Q: What does DFT-r2SCAN give for Na₅Pr₄Ge₄O₁₆F in I-4, tetragonal (remark: 4f levels left out)?
A: The computed Eg is 4.53 eV.

Q: What does Meep, on r²SCAN with the gap of HSE06 give for Ag₂CdGeSe₄ in I-4, tetragonal?
A: The WGP ER (λ = 248 nm) is 33.0 dB and the wire-grid transmission for the passed polarisation at 248 nm is 45 %.

Q: What does phonons at Γ and the response to a field (r²SCAN) give for Y₃InTe₆ in Cmc2₁, orthorhombic (temperature: 900, bands: hse06, carriers: holes, doping: 19)?
A: The ε_static as supplied to AMSET is 15.1 and the effective polar optical phonon energy is 21 meV.

Experimentally, YAlSi (Cmcm) has a volume of 19.57 Å³/atom (diffraction).
Q: What does DFT-r2SCAN give for YAlSi in Cmcm, orthorhombic?
A: The atomic volume is 19.6 A^3/atom.

Task: estimate the DFT-r2SCAN result for a (01-12) slab of kagome Fe₃Sn₂ (remark: perhaps lowered by a distortion).
Answer: γ_surf 1.12 J/m^2

Q: What does HSE06, on the structure from r²SCAN, of the electrons alone, at long wavelengths give for pyrochlore Gd₂Mn₂O₇?
A: The HSE06 birefringence is 0.000 and the index of refraction calculated with HSE06 is 2.518.

Q: What does DFT-r2SCAN give for ScAlTiO5 in Pnma?
A: The density is 3.67 g cm⁻³, the E_compound − E_competing phases is 41 meV/atom and the cohesion energy is 6.76 eV/atom.

Task: estimate the DFT-r2SCAN result for LiCd₄AlAs₄ in P-42m, tetragonal.
Answer: formation enthalpy -0.27 eV/atom

Q: What does DFT-r2SCAN give for ordered W₀.₅Mo₀.₅N₂ in P-6m2, hexagonal?
A: The atomic volume is 9.5 A^3/atom.

Task: estimate the r²SCAN+rVV10 result for a (001) slab of MgBe₄S₅ in P2₁, monoclinic.
Answer: γ_surf 0.71 J/m^2

Task: estimate the phonons alone in r²SCAN, at 300 K result for SrLaSe₂ in P4/mmm, tetragonal (spin-orbit: if heavy).
Answer: phonon contribution to the electrical resistivity at 300 K 21.25 μΩ-cm and conduction-electron mean free path at 300 K calculated with r2SCAN plus any correction for spin-orbit interaction 10.6 nm

Task: estimate the r²SCAN+rVV10 result for O3-type NaCoO₂.
Answer: density 5.15 g cm⁻³, E_compound − E_competing phases -59 meV/atom and cohesion energy 4.59 eV/atom

Q: What does r²SCAN+rVV10 give for LiHfRhSn in F-43m?
A: The K0 is 145 GPa.

Q: What does DFT-r2SCAN give for ScVC2 in P63/mmc?
A: The K0 is 214 GPa.

Q: What does strained cells' levels (r²SCAN, without spin-orbit coupling) give for Cs₄HgGa₁₂Sb₆P₄ in I-42m, tetragonal?
A: The deformation potential constant E1 for electrons is 2.7 eV.

Q: What does r²SCAN+rVV10 give for K₂Na₂InAl₃Bi₄Sb₁₂ in Pm, monoclinic?
A: The formation enthalpy is -0.25 eV/atom.

Q: What does DFT-r2SCAN give for Hf₂AlN MAX phase?
A: The formation enthalpy is -1.19 eV/atom.

Measurements on SiC (phase not stated) find a mean surface energy of 2.8 J/m² (ceramic).
Task: estimate the DFT-r2SCAN result for a (20-21) slab of moissanite-6H (SiC) (remark: may be polar).
Answer: γ_surf 3.57 J/m^2

When PtO2 (P-3m1) is measured, the density is 10.2 g/cm³.
Task: estimate the optB86b-vdW result for PtO₂ in R-3m, rhombohedral.
Answer: density 10.29 g cm⁻³

Task: estimate the DFT-r2SCAN result for a (112) slab of Sc₄NbP₅ in I4/mmm, tetragonal.
Answer: γ_surf 0.95 J/m^2

Q: What does G0W0 with spin-orbit coupling give for Zn₂SiS₂ in Imm2, orthorhombic?
A: The computed Eg is 2.61 eV.

Task: estimate the DFT-r2SCAN result for TaZn₂ in Fd-3m, cubic.
Answer: atomic volume 14.6 A^3/atom

Task: estimate the DFT-r2SCAN result for the (001) surface of MnP-type PtGe in Pnma.
Answer: E_vac − EF 4.76 eV

Task: estimate the r²SCAN with independent particles and HSE06's gap, where absorption reaches 1 per μm result for Li6Zn2In4Ga8Se12S5 in P3m1.
Answer: photon energy at which the absorption coefficient reaches 1 μm⁻¹ 1.74 eV